HSE06+D3 predicts that COS (R3m) has a lattice parameter a of 6.356 Å, a lattice parameter c of 5.883 Å, a mass per unit volume of 1.454 g/cm³ and a mean nearest-neighbour distance of 1.290 Å. Experiment gives COS (R3m) a = 6.21, c = 5.87 Å (F0_2, below 135 K).
DFT-LDA gives Y4NiCu3 (P4/mmm) a formation energy of -0.23 eV per atom.
r2SCAN meta-GGA gives cadmium cyanamide (R$\bar{3}$m, rhombohedral) (under uniaxial strain of -0.75% in the [1$\bar{1}$00] direction) a mean atomic volume of 13.3 Å³/atom. In experiments on unstrained CdCN2 (R-3m), the volume is 13.10 Å³/atom (diffraction).
DFT-LDA gives As$_4$Hg$_2$PbSn (I$\bar{4}$2m, tetragonal) a mean atomic volume of 27.9 Å³/atom.
DFT (PBEsol) predicts that Ta3In (P4/mmm) (+0.8% uniaxial strain along [001]) has an intrinsic resistivity at 300 K of 26.7 uOhm cm.
HISS predicts that CaCl$_6$LaNa (P3, trigonal) has a calculated direct gap E$_g$,dir of 6.803 eV, an isotropic shear modulus μ (Hill approximation) of 19.17 GPa, a VRH Young's modulus of 49.92 GPa, a second-order elastic constant C$_{11}$ of 63.51 GPa, a second-order elastic constant C$_{12}$ of 26.45 GPa and a second-order elastic constant C$_{13}$ of 34.03 GPa.
DFT (PBEsol) predicts that hafnium germanate (I4$_1$/amd, tetragonal) has a mean high-frequency relative permittivity of 4.308, a mean κ$_{lat}$ (T = 300 K) of 12.98 W/m·K, a κ$_L$ perpendicular to c at 300 K of 12.36 W/m·K, a lattice contribution to the c-axis thermal conductivity at 300 K of 14.21 W/m·K, a directionally averaged lattice thermal conductivity at 300 K without isotope scattering of 13.07 W/m·K and a n$_∞$ (orientational average) of 2.076.
DFT-LDA predicts that Br$_6$InNa$_2$Sc (R3, rhombohedral) has a calculated bandgap of 1.98 eV.
r2SCAN meta-GGA predicts that AlMgZn (I4mm, tetragonal) has a phonon-limited basal-plane resistivity at 300 K of 5.269 uOhm cm, a c-axis resistivity due to electron-phonon scattering at 300 K of 5.864 uOhm cm, a λ of 0.417 and an electronic mean free path ℓ at 300 K of 15.77 nm.
HSE06 hybrid DFT predicts that Cd$_2$N$_4$SiSn (I$\bar{4}$, tetragonal) has a calculated bandgap of 1.67 eV.
optB88-vdW gives Pt5Ag3 (R-3m) a mean atomic volume of 16.3 Å³/atom.
HSE06 hybrid DFT gives Cu$_2$Ta (P6$_3$/mmc, hexagonal) a calculated bandgap of 0.00 eV.
optPBE-vdW gives CdMgSeTe (I2$_1$2$_1$2$_1$, orthorhombic) a calculated bandgap of 1.22 eV.
r2SCAN meta-GGA predicts that C$_4$Mo$_2$SiTa (P3m1, trigonal) has a mass per unit volume of 7.445 g/cm³, a mean nearest-neighbour distance of 1.989 Å, a lattice parameter a of 3.375 Å and a mean distance d$_{avg}$ of the 4 nearest atoms from the Ta site of 2.061 Å.
r2SCAN meta-GGA gives Mg4TeSe3 (Pm-3m) (+1% biaxial strain in the (111) plane) (remark: without LO-TO splitting) a top zone-centre optical mode of 263 cm-1.
HSE06+D3(BJ) predicts that GeHg$_3$O$_4$ (P1, triclinic) has a calculated bandgap of 3.02 eV.